First-principles data

SCAN gives Ti2MoPtSi4 in Pm, #6 (remark: doubtful: it includes the strain energy of another functional's geometry) an E_form of -0.47 eV/atom. PBE gives Mo3Fe3B in Fd-3m, #227 an E_form of -0.04 eV/atom. PBEsol gives MnZn2O3 in Cm, #8 an E_form of -1.42 eV/atom. PBEsol gives LaNbO4 in Cmmm, #65 an E_form of -3.00 eV/atom. PBE+D3(BJ) gives TaPtSe2Te2 in Pm an E_form of -0.37 eV/atom. LDA predicts that HfTiO4 in Pmmm, #47 (remark: doubtful: it includes the strain energy of another functional's geometry) has an E_form of -3.70 eV/atom. Experimentally, HfTiO4 (orthorhombic alpha-PbO2 type, disordered, Pbcn) has a formation enthalpy of -2034 kJ/mol, or -3.513 eV/atom (powder, 298 K, oxide-melt solution calorimetry with tabulated oxide enthalpies). PBE predicts that TaMo3 in R-3m, #166 (remark: doubtful: it includes the strain energy of another functional's geometry) has an E_form of -0.09 eV/atom. PET-OMat-S (machine-learned potential) predicts that La2PtIn5Ga5 in I-4m2 has an E_form of -0.39 eV/atom. r2SCAN predicts that HfTi4C2N3 in R3m, #160 has an E_form of -1.62 eV/atom. PBEsol predicts that HfZrN2 in P4/mmm, #123 (remark: doubtful: it includes the strain energy of another functional's geometry) has an E_form of -1.95 eV/atom. MACE-MPA-0 (machine-learned potential) predicts that NbV in Pm-3m, #221 has an E_form of 0.05 eV/atom. rSCAN gives AlGa4PAs4 in Cm, #8 (remark: doubtful: it includes the strain energy of another functional's geometry) an E_form of -0.50 eV/atom. SevenNet-l3i5 (machine-learned potential) gives Ta6CP5 in P2/m, #10 an E_form of -0.67 eV/atom. LDA predicts that HfTa2NbN4 in P2/m, #10 (remark: doubtful: it includes the strain energy of another functional's geometry) has an E_form of -1.57 eV/atom. r2SCAN gives alpha-quartz GeO2 in P3121, #152 (remark: doubtful: it includes the strain energy of another functional's geometry) an E_form of -1.73 eV/atom. As measured, GeO2 (P3121) has a formation enthalpy of -132.6 kcal/mol (hexagonal). MACE-MPA-0 (machine-learned potential) predicts that Sn2SSe3 in C2, #5 has an E_form of -0.32 eV/atom. PBE predicts that Sc5GaN6 in C2/m, #12 has an E_form of -1.57 eV/atom. rev-vdW-DF2 gives a 2D form of HfSe2 (remark: doubtful: it includes the strain energy of another functional's geometry) an E_form of -1.29 eV/atom. PET-OMAD-S (machine-learned potential) predicts that Ir2GaSb in P-6m2, #187 has an E_form of -0.20 eV/atom. revTPSS predicts that GeBiSbS4 in I-4m2 (remark: doubtful: it includes the strain energy of another functional's geometry) has an E_form of -0.21 eV/atom. PBE gives Sr2Hf2SiCl5 in Immm (remark: doubtful: it includes the strain energy of another functional's geometry) an E_form of -1.74 eV/atom. MACE-MPA-0 (machine-learned potential) gives Zn2InGaAl2O8 in Pm, #6 an E_form of -2.22 eV/atom. PBEsol predicts that Pb2ZrTiS6 in Amm2, #38 has an E_form of -0.96 eV/atom. MS2 predicts that CoW2Ge3Si3 in I4mm (remark: doubtful: it includes the strain energy of another functional's geometry) has an E_form of -0.04 eV/atom. rSCAN predicts that TiSi3O8 in C2, #5 (remark: doubtful: it includes the strain energy of another functional's geometry) has an E_form of -3.09 eV/atom. rSCAN predicts that ScAlAs2 in R-3m, #166 (remark: doubtful: it includes the strain energy of another functional's geometry) has an E_form of -0.86 eV/atom. PBE predicts that Ga2AlSbN2As2 in P3m1, #156 has an E_form of -0.05 eV/atom. PBE predicts that B20 CoSi (remark: doubtful: it includes the strain energy of another functional's geometry) has an E_form of -0.61 eV/atom. When CoSi (P213) is measured, the formation enthalpy is -95.9 kJ/mol (298 K). MACE-MPA-0+D3(BJ) (machine-learned potential) predicts that AgScTa2O7 in P4/mmm, #123 has an E_form of -2.45 eV/atom. SevenNet-0 (machine-learned potential) predicts that K4HF3 in P4/mmm has an E_form of -2.08 eV/atom. SevenNet-0 (machine-learned potential) gives LaTe2 in P4/nmm, #129 (remark: doubtful: it includes the strain energy of another functional's geometry) an E_form of -1.44 eV/atom. PBE predicts that Cr3SnO in P-4m2, #115 (remark: doubtful) has an E_form of -0.30 eV/atom.